Calculated properties

Compound, Symmetry, System, Theory, Remark, Result, experiment
orthorhombic YGaAl3N5, Imm2, +1.5% (100) biaxial strain, SevenNet-l3i5 (machine-learned potential), -, volume 12.5 Å³ per atom, -
trigonal Ga7AlS8, P3m1, uniaxial strain ε = -1% along [11-20], rVV10, -, frequency of the lowest Γ-point optical mode (negative values denote imaginary frequencies) 15.12 cm-1, -
hexagonal Nb2PtAl3, P63/mmc, -, r²SCAN, -, intrinsic resistivity at 300 K 17.2 μΩ·cm, -
fcc yttrium, Fm-3m, -, GGA-PBEsol, -, bulk elastic modulus 42 GPa, "Y (hexagonal, P63/mmc): bulk modulus 41.2 GPa"
SnSi3, Cm, -, LDA, without LO-TO splitting, highest optical phonon frequency at Γ 494 cm-1, -
cubic MgScCu2, Fm-3m, +1% (111) biaxial strain, r²SCAN, without LO-TO splitting, highest optical phonon frequency at Γ 279 cm-1, -
orthorhombic La2Lu3ZrGa4, C222, -, GGA-PBEsol, -, longitudinal sound velocity v_l (polycrystalline) 3.808 km s⁻¹; v_t (polycrystal) 2.128 km s⁻¹; θ_D from the mean sound velocity 242.8 K, -
cubic MgY3O, Pm-3m, -, MACE-MPA-0 (machine-learned potential), -, bulk elastic modulus 73 GPa, -
monoclinic Mg2Cd2STe3, Cm, -, HSE06, -, calculated VBM–CBM gap 2.05 eV, -
tetragonal Ge2Si, I41/amd, -, r²SCAN, -, volume 21.8 Å³ per atom, -
monoclinic RbKSe6, C2/m, -, r²SCAN, -, formation energy from the elements -0.46 eV/atom, -
tetragonal YNi2B2C (yttrium nickel borocarbide), I4/mmm, -1.2% (100) biaxial strain, GGA-PBEsol, -, intrinsic resistivity at 300 K 24.7 μΩ·cm, "unstrained YNi2B2C (I4/mmm): resistivity 36 μΩ cm (single crystal, 300 K)"